Simulation summary

BaOSeZn (Cmcm, #63) by AM05 -> volume 20.7 Å³/atom
Ba2AgAu4As3 (P-4m2) by r²SCAN -> volume 23.4 Å³/atom
GaAlN2 (R3m) by r²SCAN -> volume 10.9 Å³/atom
Al2GaP3 (I-4m2, #119) by GFN1-xTB (tight binding) -> volume 21.8 Å³/atom
3C-BaO3Os, at 8 GPa by CHGNet 0.3.0 (machine-learned potential) -> volume 12.9 Å³/atom
CaCl2I2Rb2 (I4/mmm, #139), +2% isotropic strain within the (001) plane by DFT-LDA -> volume 35.6 Å³/atom
Zr3STe3Se2 (P1) by rVV10 -> volume 28.7 Å³/atom
S5Sn3Te (P31m, #157) by HSE06+D3(BJ) -> volume 23.3 Å³/atom
ordered AlP0.5Sb0.5 (R3m, #160), +2.4% isotropic strain within the (0001) plane by r²SCAN -> volume 25.7 Å³/atom
AsRuTi (P-62m, #189) by PET-OMat-S (machine-learned potential) -> volume 15.2 Å³/atom
PbSSeSn (R3m, #160), +2.4% isotropic strain within the (0001) plane by PBE0-1/3 -> volume 27.7 Å³/atom
GeO4Zr (Cmmm, #65) by r²SCAN -> volume 11.1 Å³/atom [experiment: GeO4Zr (I41/a): volume = 10.41 Å³/atom (diffraction)]
AlB8Mg3 (P6/mmm, #191) by DFT-LDA -> volume 8.9 Å³/atom
Au3KNa2P2 (R-3m, #166) by GGA-PBEsol -> volume 22.8 Å³/atom
ordered Hf0.75Zr0.25B (Cm, #8) by r²SCAN -> volume 13.1 Å³/atom
β-Ge3N4 (P63/m), at 10 GPa by r²SCAN -> volume 11.8 Å³/atom
MgZn5 (R32, #155) by optPBE-vdW -> volume 16.4 Å³/atom
Nb4Au (Fmmm) by HSE -> volume 17.6 Å³/atom
Pd2Ta (Immm, #71), -0.75% isotropic strain within the (100) plane by r²SCAN+rVV10 -> volume 15.3 Å³/atom [experiment: unstrained Pd2Ta (Immm): volume = 15.36 Å³/atom (diffraction)]
AgAlTe3Zn (Cm, #8) by PET-OMat-S+D3(BJ) (machine-learned potential) -> volume 29.5 Å³/atom
ScPt2Ga (P4/mmm) by PET-OMAD-S (machine-learned potential) -> volume 16.0 Å³/atom
Ba3Pb2SnS6 (C2) by MACE-MPA-0 (machine-learned potential) -> volume 30.8 Å³/atom
Ta3GeAs5 (C2) by GGA-PBEsol -> volume 16.3 Å³/atom
Ga2NP (R3m, #160), -1% [1-100] uniaxial strain by PET-MAD-S 1.6 (machine-learned potential) -> volume 15.5 Å³/atom
B2Ga2Nb3Ta (Cm, #8) by GGA-PBEsol -> volume 14.8 Å³/atom
Au2BrCs3 (P4/mmm, #123) by r²SCAN -> volume 39.8 Å³/atom
SbSc2Se (R-3m, #166) by WC -> volume 22.0 Å³/atom
Y2Ag2Sn (P2/m) by GAM (remark: doubtful: it relaxed to a cell whose proportions differ from the given one's by over 8%) -> volume 24.6 Å³/atom
CHf2N (Pmma, #51) by r²SCAN+SOC -> volume 12.0 Å³/atom
ordered In0.5Al0.5Te (C2/m, #12) by GGA-PBEsol -> volume 35.2 Å³/atom
BSeTiZr (R3m, #160) by r²SCAN -> volume 16.0 Å³/atom
InSbSeTe2 (C2/m, #12), +3% [010] uniaxial strain by rVV10 -> volume 31.8 Å³/atom